First-principles data

Within DFT-HSE06, CaLa2SnO6 (R-3) is found to have an E_f of -2.9 eV per atom.

Nb3H2 (C2/m) was studied in DFT-r2SCAN, where its E_f equals -0.2 eV per atom.

Within DFT-r2SCAN, hexagonal CoMo3Zr2 (No. 194) is found to have an E_f of -0.1 eV per atom.

orthorhombic HfAg2K2Te4 (No. 21) was studied in r²SCAN+rVV10, where its E_f equals -0.8 eV per atom.

Experimentally, Ga3Nb5 (I4/mcm) has a formation enthalpy of -212 kJ/mol (powder, high-temperature direct synthesis calorimetry). tetragonal Ga3Nb5 (No. 140) was studied in DFT-r2SCAN, where its E_f equals -0.4 eV per atom.

Within DFT-r2SCAN, tetragonal Mn2ThGe2 (No. 139) is found to have an E_f of -0.6 eV per atom.

orthorhombic Pd3S (No. 63) was studied in DFT-r2SCAN, where its E_f equals -0.3 eV per atom.

Within r²SCAN+rVV10, hexagonal In2SrP2 (No. 194) is found to have an E_f of -0.8 eV per atom.

Within DFT-r2SCAN, tetragonal Cd2HgMgS4 (No. 121) is found to have an E_f of -0.9 eV per atom.

Within DFT-r2SCAN, tetragonal Ga5Mn2Hf (No. 139) (NM calculation) is found to have an E_f of 0.0 eV per atom.

Within r²SCAN+U, orthorhombic MoWO4 (No. 65) is found to have an E_f of -2.1 eV per atom.

Within DFT-r2SCAN, LuMnGe2 (Pbam) is found to have an E_f of -0.5 eV per atom.

tetragonal Au2Y4O (No. 139) was studied in DFT-r2SCAN, where its E_f equals -1.4 eV per atom.

hexagonal Co19Dy5P12 (No. 189) was studied in DFT-r2SCAN, where its E_f equals -0.8 eV per atom.

monoclinic TiMnLu2O6 (No. 14) was studied in DFT-HSE06, where its E_f equals -3.2 eV per atom.

Within r²SCAN+rVV10, orthorhombic silver metasilicate (No. 19) is found to have an E_f of -1.6 eV per atom.

La3PbBiBr2 (P3m1) (no spin) was studied in r²SCAN+rVV10, where its E_f equals -1.5 eV per atom.

Within r²SCAN+rVV10, monoclinic Zn2Hg2TeS3 (No. 5) is found to have an E_f of -0.5 eV per atom.

Within r²SCAN+rVV10, trigonal SnSiTe3 (No. 162) is found to have an E_f of -0.2 eV per atom.

Y2Pt2In (P4/mbm) was studied in DFT-r2SCAN, where its E_f equals -1.2 eV per atom.

Within r²SCAN+U, cavoite (V3CaO7) is found to have an E_f of -2.7 eV per atom.

rhombohedral TiZrC (No. 160) was studied in DFT-r2SCAN, where its E_f equals -0.7 eV per atom.

triclinic Ni3Na2O5 (No. 2) was studied in r²SCAN+U, where its E_f equals -1.2 eV per atom.

hexagonal Sc2AsSe (No. 194) was studied in r²SCAN+rVV10, where its E_f equals -1.7 eV per atom.

When NbO2 (P42/mnm) is measured, the formation enthalpy is -797 kJ/mol (rutile type). Within DFT-r2SCAN, rutile NbO2 (P42/mnm) is found to have an E_f of -2.7 eV per atom.

Within DFT-r2SCAN, hexagonal Ti3Zr4 (No. 176) is found to have an E_f of 0.0 eV per atom.

tetragonal Al8Fe4Sc (No. 139) was studied in DFT-r2SCAN, where its E_f equals -0.4 eV per atom.

Within r²SCAN+rVV10, monoclinic Mg5Si2O8F2 (No. 14) is found to have an E_f of -3.3 eV per atom.

As measured, Bi6PbTe10 (R-3m) has a formation enthalpy of -333 kJ/mol (298 K). rhombohedral Bi6PbTe10 (No. 166) was studied in r²SCAN+rVV10, where its E_f equals -0.3 eV per atom.

Within DFT-r2SCAN, orthorhombic AlFe2Y (No. 51) is found to have an E_f of -0.2 eV per atom.

orthorhombic Ti3HfN4 (No. 65) was studied in DFT-r2SCAN, where its E_f equals -1.9 eV per atom.

rhombohedral Ga2Mg3Se6 (No. 146) was studied in r²SCANh, where its E_f equals -1.1 eV per atom.